Simulation summary

Zn3PSb in Pmm2 (+1.2% biaxial strain in the (001) plane) was studied in DFT (PBEsol), where its volume per atom equals 20.8 A^3/atom.

Within DFT (PBEsol), Al6N5P in P3m1 is found to have a volume per atom of 11.7 A^3/atom.

InAl3N4 in Cm was studied in SCAN, where its volume per atom equals 11.6 A^3/atom.

Within GFN1-xTB (tight binding), ordered W0.75Mo0.25S2 in Imm2 (-1% biaxial strain in the (010) plane) is found to have a volume per atom of 16.9 A^3/atom.

Within PET-OMat-S (machine-learned potential), TaWCN in Pmm2 (+1.5% uniaxial strain along [001]) is found to have a volume per atom of 10.9 A^3/atom.

Within rev-vdW-DF2, Ge2SiC in P-6m2 (at 2 GPa) is found to have a volume per atom of 15.8 A^3/atom.

ordered Ba0.5Sr0.5TiO3 in P4mm (+1.6% uniaxial strain along [110]) was studied in DFT (PBEsol), where its volume per atom equals 12.4 A^3/atom.

Within GFN1-xTB (tight binding), B1 AgBr is found to have a volume per atom of 25.1 A^3/atom. Experiment gives it a volume of 24.07 Å³/atom (diffraction).

Cd3TeO6 in P2_1/c (-1% biaxial strain in the (001) plane) was studied in DFT (PBEsol), where its volume per atom equals 12.5 A^3/atom.

SrPbHf2O6 in P4/mmm was studied in SevenNet-l3i5 (machine-learned potential), where its volume per atom equals 14.3 A^3/atom.

HfTaSi2 in Pmm2 (at 2.5 GPa) was studied in PET-MAD-S 1.6 (machine-learned potential), where its volume per atom equals 16.3 A^3/atom.

Within RPBE, γ-MoC (at 9 GPa) is found to have a volume per atom of 10.2 A^3/atom.